DFT results

Within GFN1-xTB (tight binding), SiGe (space group P3m1) (+1% isotropic strain within the (0001) plane) (remark: without LO-TO splitting) is found to have a highest zone-center phonon of 416 cm-1. In the lab, Si0.5Ge0.5 (diamond-type random alloy, Fd-3m) shows a highest zone-centre phonon of 490 cm⁻¹ (film, 300 K, Raman scattering).
Within PBE, H2PbFe2As2O10 (space group C2/m) (-1% biaxial strain in the (100) plane) is found to have a volume of 12 Å³/atom. Experiment gives unstrained H2PbFe2As2O10 (C2/m) a volume of 11.50 Å³/atom (diffraction).
A freestanding sheet of Sc₂Sb₂Se₃Te₃ was studied in PBEsol (remark: doubtful), where its electron affinity equals 4.7 eV.
antimony sesquioxide (space group Pccn) (+4.5% isotropic strain within the (001) plane) was studied in PBEsol, where its electron effective mass equals 0.57 m_e.
TaNbCN (space group Amm2) (initial symmetry Pm) was studied in PET-OMAD-S (machine-learned potential), where its formation energy equals -0.9 eV/atom.
Within HSE06@PBE, Sn₂OF₅ (space group C2/m) is found to have a theoretical band gap of 2.9 eV.
Rb2HgF4 (space group I4/mmm) (at 1.5 GPa) was studied in PBEsol, where its hole mass (harmonic mean over directions) equals 0.798 m_e.
CsS₂O₆ (space group Fd3̄m) was studied in r2SCAN, where its volume equals 11 Å³/atom.